Computed values

Crystal & Symmetry & Case & measured & Functional & Formation energy [eV per atom] \\
\hline
Cr$_{3}$OsO$_{8}$H$_{2}$ & C2/m & - & - & r2SCAN & -1.78 \\
Li7NdC2 & P4/mmm & - & - & r²SCAN+rVV10 & -0.02 \\
AgPt$_{2}$Fe & P4/mmm & - & - & r2SCAN & -0.11 \\
TiCu$_{2}$Tl$_{2}$S$_{4}$ & P4$_{2}$/mcm & - & - & r2SCAN & -0.83 \\
zircon-type scandium orthoarsenate & - & - & - & r²SCAN+D4 & -2.53 \\
tetraberyllium boride (Be$_{4}$B) & P4/nmm & - & formation enthalpy -18.8 kcal/mol (298 K) & r2SCAN & -0.02 \\
CrFe$_{2}$O$_{3}$F$_{3}$ & P$\bar{1}$ & - & - & r²SCAN+U & -2.23 \\
Nb$_{7}$Zr$_{2}$Se & P4/mmm & - & - & r²SCAN+rVV10 & -0.22 \\
Cr$_{4}$Mn$_{2}$TeSe$_{7}$ & R3m & - & - & r2SCAN & -0.84 \\
Po$_{2}$S & R3m & - & - & r²SCAN+rVV10 & -0.01 \\
AlO(OH)·H$_{2}$O & P1 & - & Al(OH)3 (phase not stated): formation enthalpy -304.9 kcal/mol (291 K, precipitated) & r²SCAN+rVV10 & -1.86 \\
Li$_{4}$O$_{3}$ & R$\bar{3}$m & - & - & r2SCAN & -1.66 \\
SnGe2S6 & Fdd2 & - & - & PBE & -0.34 \\
yttrium oxide fluoride (YOF) & R$\bar{3}$m & treated as non-magnetic & - & HSE06+D3 & -4.10 \\
CaFe5As3 & P21/m & - & - & r2SCAN & -0.30 \\
PtLi$_{2}$Ge & F$\bar{4}$3m & - & - & r²SCAN+rVV10 & -0.64 \\
Mo$_{3}$Se$_{4}$ & R$\bar{3}$ & treated as non-magnetic & - & r2SCAN & -0.60 \\
B1 silver(I) chloride & - & - & formation enthalpy -127 kJ/mol (298.15 K) & r2SCAN & -0.62 \\
potassium hexafluoroniobate(V) (KNbF$_{6}$) & P4$_{2}$/mcm & - & - & r2SCAN & -3.40 \\
PdCo$_{7}$ & P4/mmm & - & - & r2SCAN & 0.02 \\
indium zinc sulfide (ZnIn$_{2}$S$_{4}$) & I$\bar{4}$2m & - & - & r²SCAN+rVV10 & -0.65 \\
TcSc & Pm$\bar{3}$m & treated as non-magnetic & - & r2SCAN & -0.02 \\
CeAlSi & I41md & - & - & r2SCAN & -0.69 \\
PbSbO$_{2}$I & Cmmm & - & - & vdW-DF-cx & -1.16 \\
CrNiF$_{6}$ & Fm$\bar{3}$m & - & - & r²SCAN+U & -2.49 \\
calcite-type gallium orthoborate & - & - & - & r²SCAN+rVV10 & -2.40 \\
Li2Co2GeS5 & C2 & - & - & PBEsol & -0.61 \\
V$_{4}$ZrAs$_{2}$ & P4$_{2}$/mnm & - & - & PBEsol & -0.53 \\
Nb$_{2}$PbS$_{2}$ & P$\bar{3}$m1 & - & - & PBE & -0.60 \\
BaCsSbSe$_{4}$ & P2$_{1}$/m & - & - & PBE & -1.02 \\
CrTl$_{3}$Cl$_{5}$ & I4/mcm & - & - & PBE & -0.95 \\
Ag$_{3}$Sb & Pmmn & - & formation enthalpy 0.002928 eV/atom (powder, EMF of galvanic cells) & PBEsol & 0.02 \\